Computed values

At the GGA-PBE level, the LiCu$_{2}$Cd (10$\bar{1}$0) surface [#194] (7.3 Å thick film) shows a computed band gap of 0.00 eV.
At the HSE06@PBE level, the CsTlClBr (110) surface [#99] (10.3 Å thick film) shows a computed band gap of 3.96 eV.
According to GGA-PBEsol, Ga2Al2As3P [Pm] has a computed band gap of 0.96 eV.
At the LDA level, the CoCuSi$_{2}$ (010) surface [#26] (11.5 Å thick film) shows a computed band gap of 0.00 eV.
At the r2SCAN+D4 level, CdZnO$_{2}$ [#115] shows a computed band gap of 0.35 eV.
At the GGA-PBEsol level, the Ga$_{2}$Al$_{2}$GeO$_{8}$ (001) surface [#12] (7.6 Å thick film) shows a computed band gap of 1.31 eV.
According to GGA-PBE, a free-standing 2D crystal of La$_{2}$O$_{2}$Bi$_{2}$Se$_{3}$S has a computed band gap of 0.78 eV.
As measured, BN (hexagonal, P63/mmc) has a band gap of 5.9 eV (monolayer, 298 K, approximate value). At the GGA-PBE level, a free-standing 2D crystal of BN [#42] (2-layer slab) shows a computed band gap of 4.13 eV.
Measurements on bulk CdMnTe2 (alloy, F-43m) find a band gap of 2.2 eV (293 K, optical absorption edge). At the LDA level, the (11-20) surface of CdMnTe2 [P-3m1] (8.1 Å film) shows a computed band gap of 0.00 eV.
According to GGA-PBEsol, the CsCl-type LiPb (110) surface (14.9 Å thick film) has a computed band gap of 0.00 eV.
At the GGA-PBEsol level, IrNiGeSi [#25] shows a computed band gap of 0.00 eV.
Experiment gives bulk TiH2 (phase not stated) a band gap of 0 eV (a metal, no gap). According to GGA-PBEsol, the epsilon-TiH$_{2}$ (101) surface [#139] (10.1 Å thick film) has a computed band gap of 0.00 eV.
According to GGA-PBE, Sr$_{5}$CaSnGeO$_{2}$ [#38] has a computed band gap of 0.00 eV.
Experiment gives bulk LiGaO2 (orthorhombic, Pna21) a band gap of 5.6 eV. According to HSE06@PBE, the alpha-LiGaO$_{2}$ (11$\bar{2}$0) surface (8.7 Å thick film) has a computed band gap of 4.29 eV.
According to optB88-vdW, La$_{3}$Mg [#221] has a computed band gap of 0.00 eV.
According to HSE06@PBE, the GaAlB$_{2}$N$_{4}$ (010) surface [#8] (4.2 Å thick film) has a computed band gap of 2.67 eV.